Simulation summary

[r2SCAN] SnO2(0001) (P3_221), 10.6 Å thick layer (remark: doubtful: it includes the strain energy of another functional's geometry): specific surface energy = 0.50 J/m²
[LDA] beta-Si3N4: formation enthalpy = -1.47 eV/atom; vs observed: formation enthalpy -828 kJ/mol (powder, 298.15 K, fluorine combustion calorimetry)
[LDA] Hf3ZrO8 (I-42m), neutral H at an interstitial site (H_i), 24-atom supercell, referenced to the pure elements (remark: doubtful: it includes the strain energy of another functional's geometry): ΔE_f = 2.20 eV
[PBE] tetragonal BaFe2As2(101), 11.4 Å thick layer (remark: doubtful): specific surface energy = 1.17 J/m²
[PBEsol] SnSiO4 (Cmmm), neutral Sn vacancy, 24-atom cell (remark: doubtful: the moment doesn't fit the electron count, so bands are partly filled on this k-mesh): calculated largest E_g near the Fermi energy = 1.919 eV, calculated gap between the highest occupied and lowest unoccupied levels = 0.000 eV
[PBEsol] InGa2Al2Sb5 (R3m), (11-20) surface, 8.8 Å film: specific surface energy = 0.52 J/m²
[PBEsol] TaNb (Cmmm): unit cell dimension a = 3.276 Å, b-axis lattice constant = 4.641 Å, c-axis lattice parameter = 4.625 Å, theoretical density = 12.93 g/cc, mean nearest-neighbour distance = 2.834 Å, shortest nearest-neighbor distance = 2.834 Å
[PBEsol] hexagonal LaCl3, Br on the Cl site (Br_Cl), substitution level 1/18 (remark: doubtful: it includes the strain energy of another functional's geometry): ΔE_sub = 0.40 eV
[r2SCAN] Li2CaSiO4(100) (I-42m), 10.1 Å thick layer (remark: doubtful: the cell may not be fully relaxed): conduction band minimum below the vacuum level = 2.72 eV
[PBEsol] Mo3TlTe3 (P6_3/m): average volume per atom = 25.1 Å³/atom; vs observed: volume 25.20 Å³/atom (diffraction)
[LDA] zincblende BP, neutral B interstitial (B_i), supercell size: 54 atoms (remark: doubtful): total magnetic moment per cell = 0.258 Bohr magnetons, largest local magnetic moment (spin contribution) = 0.011 Bohr magnetons
[PBE] PbSnSb2 (P-6m2), (11-20) surface, 5.1 Å film: specific surface energy = 0.29 J/m²
[PBEsol] Nb4WCN4 (P3m1), P on the N site (P_N) (site 2 of 4), substitution level 1/16: ΔE_sub = 2.99 eV
[PBEsol] ZrGeSi (F222): electronic density of states near the Fermi level (within about 0.4 eV) = 0.339 states/eV per atom
[HSE06@PBE] Bi2BrI5, sheet (remark: doubtful): conduction band minimum below the vacuum level = 3.70 eV
[PBEsol] YInScAlN4 (Cm): electron band mass = 0.26 m₀